compound  space group  expt.  theory  volume per atom [Å³ per atom]
LaBiMg₆O₉  P1̄  -  DFT-r2SCAN  11.8
MgRhCuSn  F4̄3m  -  DFT-r2SCAN  15.7
MoGaGe  Fdd2  -  DFT-r2SCAN  15.1
Ca₂VO₄Cl  Pbcm  volume = 15.56 Å³/atom (diffraction)  DFT-r2SCAN  15.5
TeO3  Cmcm  TeO3 (R-3c): volume = 11.27 Å³/atom (diffraction)  DFT-r2SCAN  13.3
BiTa₇V₇ReO₄₀  Cm  -  r²SCANh  16.3
CuMgVO₄  Imma  -  r²SCAN+U  10.5
Li₂NiTeO₆  P3̄1c  -  r²SCAN+rVV10  9.8
Be₂Al₃As₃Te₂  R3m  -  DFT-r2SCAN  22.8
Zr₂Sn₃Te₂  Cmcm  -  r²SCAN+rVV10  25.1
HgFe2O4  Fd-3m  -  r²SCAN+U  12.2
NbTeSe  P21/m  -  rev-vdW-DF2  24.0